Simulation summary

When a neutral Ru-on-Hf antisite (Ru(Hf)) (13-fold site) in Al2Hf6Ru (#189) (27-atom cell) is calculated with HSEsol, the D(E) averaged from about 0.4 eV below to about 0.4 eV above E_F is 0.664 states/eV per atom.
We ran DFT (LDA) on the (001) surface of HfZr2Rh3 (Immm) (14.9 Å film) and found that its E_vac − E_F is 3.55 eV.
We ran DFT (PBEsol) on beta-H3RbSi and found that its lowest optical phonon frequency at Γ (imaginary shown as negative) is 48.59 cm-1.
When AgCdCuSiTe4 (#82) is calculated with OFR2 (remark: doubtful: it includes the strain energy of another functional's geometry), the E_form is -0.18 eV atom⁻¹.
When wolframite-type ScNbO4 (P2/c) is calculated with optPBE-vdW, the theoretical maximum bandgap in the neighbourhood of the Fermi energy is 3.623 eV and the theoretical HOMO-LUMO gap is 3.623 eV. In experiments on it, the band gap is 4.8 eV (monoclinic wolframite-type, powder, UV-vis diffuse reflectance).
When AuCaGa (#12) is calculated with DFT (PBEsol), the lowest optical phonon frequency at Γ (imaginary shown as negative) is 62.07 cm-1.
When the HgPb2S3 (100) surface (#12) (18.0 Å film) is calculated with SCAN+rVV10, the E_vac − E_VBM is 4.66 eV.
We ran PET-OMat-S (machine-learned potential) on substitutional Rh on the Os site (Rh(Os)) (site 2 of 2) in OsSi2 (#64) (1 in 8) and found that its ΔE_sub is -0.06 eV.
We ran hybrid DFT (HSE06) on In3Mg4Pt4Zn (#215) and found that its E_form is -0.65 eV atom⁻¹.
When the Al3CuLa3Pd2 (10-10) surface (#189) (6.3 Å film) is calculated with BLYP, the E_vac − E_F is 1.65 eV.
We ran optB88-vdW on the Ge2IrPd (010) surface (#31) (11.1 Å film) (remark: doubtful: it includes the strain energy of another functional's geometry) and found that its surface energy per unit area is 1.83 J/m2.
We ran DFT (PBEsol) on substitutional Ta on the Pd site (Ta(Pd)) in L12 FePd3 (#221) (1 in 24) (remark: doubtful) and found that its net spin magnetic moment per cell is 30.92 Bohr magnetons.
When the B2Ir (100) surface (#59) (7.8 Å film) is calculated with DFT (r2SCAN), the surface energy per unit area is 1.92 J/m2.
We ran HSEsol on beta-GaSe and found that its theoretical maximum bandgap in the neighbourhood of the Fermi energy is 1.794 eV and its theoretical HOMO-LUMO gap is 1.794 eV. When it is measured, the band gap is 2.0 eV.
We ran rev-vdW-DF2 on the ordered Hf0.8Ti0.2C (100) surface (#87) (10.8 Å film) and found that its E_vac − E_F is 4.09 eV.
When substitutional C on the N site (C(N)) in willemite-II N4Si3 (#220) (1 in 16) is calculated with DFT (r2SCAN), the a-axis lattice constant is 6.469 Å, the average of the 3 shortest interatomic distances from the doping site is 1.822 Å and the per-atom volume change ΔV/V_0 is 1.244 %.